## CaNi(SeO3)2 (space group P21/c)
r²SCAN+U results
site magnetic moment (max.): 1.72 μB
magnetization: 0.00 T
lowest energy among non-FM spin configurations, referenced to FM: -14 meV per magnetic atom

## La4Sn2BrCl3 (space group P3m1)
r²SCAN+rVV10 results
E$_{f}$: -1.9 eV atom⁻¹

## CsLiFe$_{2}$O$_{4}$ (space group P2$_{1}$)
DFT-r2SCAN results
theoretical direct gap E$_{g}$^dir: 2.66 eV

## (110) La$_{3}$Mg surface (space group Pm$\bar{3}$m)
DFT-r2SCAN results
surface formation energy: 0.9 J/m²

## DyPdHg (space group P$\bar{6}$2m)
DFT-PBE results
remark: 4f moments left out
total magnetic moment per atom: 0.0 μB/atom

## Ta$_{2}$BSe$_{2}$ (space group P6$_{3}$/mmc)
r²SCAN+rVV10 results
E$_{f}$: -0.6 eV atom⁻¹

## K2ZrSiO5 (space group Cmcm)
G0W0 with the Bethe-Salpeter equation (from r²SCAN) results
G0W0-BSE energy of the first direct exciton: 5.22 eV
theoretical electron–hole binding energy counted in the optical gap E$_{opt}$: 1.33 eV

## CsInSnTe$_{4}$ (space group I$\bar{4}$)
r²SCAN+rVV10 results
density: 4.73 g/cm3
cohesive energy: 2.95 eV atom⁻¹

## LaPdAuSn2 (space group P4/nmm)
DFT-r2SCAN results
E$_{f}$: -0.8 eV atom⁻¹

## Li2Cu(CN)3 (space group P3m1)
DFT-r2SCAN results
total magnetic moment per atom: 0.0 μB/atom

## Ca$_{3}$CdPb$_{2}$ (space group P$\bar{3}$m1)
DFT-r2SCAN results
density: 6.17 g/cm3
energy above the lowest-energy combination of other phases: 25 meV atom⁻¹
cohesive energy: 2.75 eV atom⁻¹
DOS at the Fermi level: 0.55 per eV per atom

## cesium pertechnetate (space group I4$_{1}$/a)
DFT-PBE results
cell volume per atom: 23 A^3/atom

## BaCuF$_{4}$ (space group Cmcm)
DFT-HSE06 results
site magnetic moment (max.): 0.81 μB
magnetization: 0.00 T
lowest energy among non-FM spin configurations, referenced to FM: -27 meV per magnetic atom

## Cs$_{2}$RbGdCl$_{6}$ (space group Fm$\bar{3}$m)
DFT-r2SCAN results
E$_{f}$: -2.4 eV atom⁻¹

## Fe7RhN (space group I-4m2)
DFT-r2SCAN results
energy above the lowest-energy combination of other phases: 33 meV atom⁻¹
DOS at the Fermi level: 0.50 per eV per atom

## ZnMnF$_{6}$ (space group R$\bar{3}$)
r²SCAN+U results
F$_{2}$ release energy: 3.44 eV per molecule
relative mass loss Δm/m$_{0}$ for the first F$_{2}$ release step: 8.1 %

## EuTaWB6 (space group Imm2)
DFT-r2SCAN results
E$_{f}$: -0.5 eV atom⁻¹

## rhombohedral silver bismuth selenide
DFT-HSE06 results
theoretical VBM–CBM gap: 0.7 eV
measured: AgBiSe2 (P-3m1): band gap 0.6 eV (at an unstated temperature)

## PdIn2S4 (space group I4/m)
r²SCAN+rVV10 results
density: 4.82 g/cm3
energy above the lowest-energy combination of other phases: 49 meV atom⁻¹
cohesive energy: 3.79 eV atom⁻¹

## Ag4Cu4O7 (space group I-4m2)
DFT-r2SCAN results
E$_{f}$: -0.4 eV atom⁻¹

## platinum manganese (space group Pm$\bar{3}$m)
DFT-r2SCAN results
site magnetic moment (max.): 4.00 μB
magnetization: 0.22 T
magnitude of the spin polarisation P at the Fermi energy: 10 %
lowest energy among non-FM spin configurations, referenced to FM: -194.3 meV per magnetic atom
measured: MnPt (P4/mmm): ordered moment 4.3 μB (for Mn, neutron diffraction)

## CdZn(SeCN)4 (space group I-4)
DFT-r2SCAN results
theoretical VBM–CBM gap: 3.6 eV

## LiCa2Zn (space group Fm-3m)
r²SCAN with the coupling to phonons results
Sommerfeld constant γ from r2SCAN: 11.46 mJ/(mol K²)

## lithium metatitanate (space group C2/m)
DFT-HSE06 results
total magnetic moment per atom: 0.0 μB/atom